{"compound": "intermetallic CrAl4(101)", "space_group": "I4/m, No. 87", "system": "12.1 Å thick film", "method": "r²SCAN", "magnetic moment per atom [Bohr magnetons per atom]": 0.56}
{"compound": "Ca3PBrCl2", "space_group": "P4/mmm", "method": "GGA-PBEsol", "static dielectric constant": 11.5}
{"compound": "TiMo3S4Se4", "space_group": "P3m1", "system": "Br substituting for S (site 1 of 4), 1 in 16", "method": "r2SCAN+D3(BJ)", "substitution energy [eV]": 1.34}
{"compound": "strontium arsenide (Sr3As2)", "space_group": "Immm, No. 71", "system": "(010)-oriented surface, 6.0 Å thick film", "method": "r²SCAN", "surface energy γ [J/m^2]": 0.43}
{"compound": "Mg2BN2Br", "system": "(010) thin film, ≈10 Å thick, B → Ga substitution at the outermost B sites", "method": "optB86b-vdW", "theoretical lowest direct band-gap energy E_dir [eV]": 1.867}
{"compound": "MgCdSTe", "space_group": "R3m", "system": "(11-20) surface, 6.5 Å film", "method": "GGA-PBEsol", "E_vac − E_VBM [eV]": 5.55}
{"compound": "TiVW", "space_group": "P4/nmm", "system": "(100) surface, 9.3 Å film", "method": "GGA-PBEsol", "density of states N(E) averaged over approximately EF ± 0.2 eV [states/eV per atom]": 1.157}
{"compound": "intermetallic Rb3AuSn4(100)", "space_group": "Pmmn, No. 59", "system": "10.6 Å thick film", "method": "DFT-LDA", "remark": "doubtful: it includes the strain energy of another functional's geometry", "surface energy γ [J/m^2]": 0.36}
{"compound": "ordered HfS0.75Se0.75Te0.5", "space_group": "P1, No. 1", "system": "neutral Se on the S site (Se(S)) (site 1 of 3), 24-atom supercell", "method": "rev-vdW-DF2", "density of states N(E) averaged over approximately EF ± 0.4 eV [states/eV per atom]": 0.167}
{"compound": "Nb4AlC2As(11-20)", "space_group": "P-6m2, No. 187", "system": "4.8 Å thick film", "method": "GGA-PBEsol", "E_vac − EF [eV]": 3.95}
{"compound": "rhombohedral BaCeO3", "space_group": "R-3c", "measured": "BaCeO3 (Pnma): formation enthalpy = -1690 kJ/mol (298.15 K, solution calorimetry in HCl + KI)", "method": "GAM", "remark": "doubtful: it includes the strain energy of another functional's geometry", "ΔHf [eV atom⁻¹]": -2.75}
{"compound": "Ge5Si11", "space_group": "Cm", "system": "neutral Ge vacancy (site 4 of 5), 32-atom cell", "method": "SCAN", "theoretical energy separation between the highest filled and lowest empty states [eV]": 0.000}